Computed values

trigonal zirconium vanadium bromide ZrVBr6 (#162), at p = 3 GPa by r2SCAN+D3(BJ) -> ΔV/V -12.78 %
rhombohedral magnesium zinc oxide MgZnO2 (#160), at p = 6 GPa by PBEsol on HSE06 bands + SOC (remark: doubtful) -> direction-averaged μ_e at 300 K 201.8 cm²/Vs, μ_n (⊥ c, T = 300 K) 202.8 cm²/Vs, μ_n (∥ c, T = 300 K) 199.8 cm²/Vs
monoclinic C1 N3 Ti2 V2 (#6) by DFT (PBEsol) -> average DOS within approximately ±0.2 eV of the Fermi level 0.380 states/eV per atom, isotropic shear modulus μ (Hill approximation) 206.6 GPa, Young's modulus E in the Hill approximation 506.7 GPa, Poisson's ratio (Voigt–Reuss–Hill average) 0.226, polycrystalline longitudinal sound velocity 10.02 km/s, speed of sound (shear waves, polycrystal) 5.958 km/s
TaCu3 (P4/mmm) by DFT-LDA -> average DOS within approximately ±0.4 eV of the Fermi level 1.352 states/eV per atom
Hg2GeSiAs4 (I-4), +2% uniaxial strain along [001], other dimensions held by DFT (PBEsol) -> strain energy per atom 2.548 meV atom⁻¹, σ_uniaxial (tensile > 0) 1.653 GPa
rhombohedral indium aluminum sulfide InAlS3 (#160), +0.75% biaxial strain parallel to (0001) by rev-vdW-DF2 -> atomic volume 22 Å3/atom
cubic Mg-Nb-Ir-Ni compound MgNbIrNi (#216) by DFT-LDA -> lowest ω_opt(Γ) (< 0 if imaginary) 116.9 cm⁻¹
K2PtCl6-type Rb2WCl6 by DFT (PBEsol) -> atomic volume 26 Å3/atom [expt.: volume 27.42 Å³/atom (293 K, diffraction)]